Calculated properties

When GeBiSbTe4 (R3m) is calculated with optB86b-vdW (remark: doubtful: it includes the strain energy of another functional's geometry), the E_f is -0.16 eV/atom. When a (0001) film of GeO2 (about 10 Å thick, with sulfur in place of the outermost oxygen) is calculated with GGA-PBE, the valence band maximum below the vacuum level is 5.45 eV. When the TiNbO4 (100) surface (P-42_1m) (4.7 Å slab) is calculated with LDA, the density of electronic states g(E) within roughly 0.2 eV on either side of the Fermi level is 0.591 states/eV per atom. We ran MACE-MPA-0 (machine-learned potential) on BaSr2Ca3Hg4 (Pm) and found that its Hill shear modulus is 10.79 GPa, its E_VRH is 28.25 GPa, its Γ-point frequency of the computational cell's topmost phonon branch is 130.8 cm-1 and its mixing enthalpy with respect to Amm2 Sr3Ca3Hg4 and Amm2 Ba3Ca3Hg4 is 2.222 meV atom⁻¹. We ran Vashishta (force field) on keatite (SiO2) and found that its volume per atom is 13.6 Å^3/atom. Experimentally, SiO2 (P43212) has a volume of 13.22 Å³/atom (293 K, diffraction). When the (100) surface of In2GaAs3 (I-4m2) (8.3 Å film) is calculated with LDA, the E_surf is 0.66 J m⁻². When the XA-type Cr2CoAl (110) surface (6.1 Å slab) is calculated with GGA-PBE (remark: doubtful), the density of electronic states g(E) within roughly 0.2 eV on either side of the Fermi level is 1.553 states/eV per atom. We ran PET-OMat-S (machine-learned potential) on HfSiC2 (P3m1) and found that its E_f is -0.12 eV/atom. When the Ga2AlP2As (11-20) surface (P3m1) (7.8 Å slab) is calculated with rSCAN, the valence band maximum below the vacuum level is 5.69 eV. When neutral v_{Bi} (6-fold site) in Sc2GaBi3 (P-6m2) (24-site supercell, all Δμ = 0 relative to the elemental phases) is calculated with PET-MAD-S 1.6 (machine-learned potential), the E_f is 3.09 eV. We ran PET-OMAD-S (machine-learned potential) on Pb substituting for Bi in tetragonal scheelite BiVO4 (I41/a) (1 in 4) and found that its energy of substitution is 1.23 eV. We ran PBE+D3(BJ) on ordered In0.5Ga0.5Se (P-3m1) and found that its lowest zone-centre optic mode frequency (negative when imaginary) is 17.72 cm-1. We ran GGA-PBE on Li_{Hg} in ordered Hg0.5Zn0.5CO3 (R-3) (1 out of 4) and found that its energy of substitution is -2.33 eV. When ordered Mg0.2Zn0.8S (I-4) is calculated with PBE0@PBE, the calculated minimum direct band gap is 4.334 eV. We ran PW91 on LaYV2O8 (I-4m2) and found that its mixing enthalpy with respect to I41/amd YVO4 and I41/amd LaVO4 is 15.29 meV atom⁻¹. When the ZrGeO4 (010) surface (Cmmm) (6.8 Å slab) is calculated with HSE06@PBE, the calculated minimum direct band gap is 3.568 eV. When the omega-Ti (10-10) surface (18.5 Å slab) is calculated with GGA-PBE, the E_surf is 2.40 J m⁻². In the lab, Ti (P63/mmc) shows a mean surface energy of 1.7 J/m². When the PbSnS2 (10-10) surface (R-3m) (7.3 Å slab) is calculated with MS2 (remark: doubtful: it includes the strain energy of another functional's geometry), the E_surf is 0.29 J m⁻². When YScGeSiO7 (P1) is calculated with SevenNet-0 (machine-learned potential), the volume per atom is 13.0 Å^3/atom. We ran PET-OMat-S (machine-learned potential) on TiMoWNiGe8 (Pm) and found that its bulk modulus B is 111 GPa. We ran PET-OMat-S (machine-learned potential) on the (010) surface of TiVCo2Si2 (P21/m) (3.6 Å film) and found that its E_surf is 2.38 J m⁻². We ran GGA-PBEsol on a (001) film of TaC (about 13 Å thick, with Mo for the outermost Ta) and found that its calculated energy band gap is 0.00 eV. We ran GGA-PBEsol on the ZrTi2C (11-20) surface (P6_3/mmc) (6.1 Å slab) and found that its average nearest-neighbor distance is 2.248 Å, its distance between the top and bottom atomic planes of the slab is 4.469 Å and its minimum nearest-neighbour distance is 1.981 Å. We ran SevenNet-l3i5 (machine-learned potential) on Sb5As3 (R3m) and found that its Hill shear modulus is 16.43 GPa, its E_VRH is 42.33 GPa, its Γ-point frequency of the computational cell's topmost phonon branch is 188.8 cm-1 and its mixing enthalpy (reference states: Sb and As, both in space group R-3m) is 4.944 meV atom⁻¹.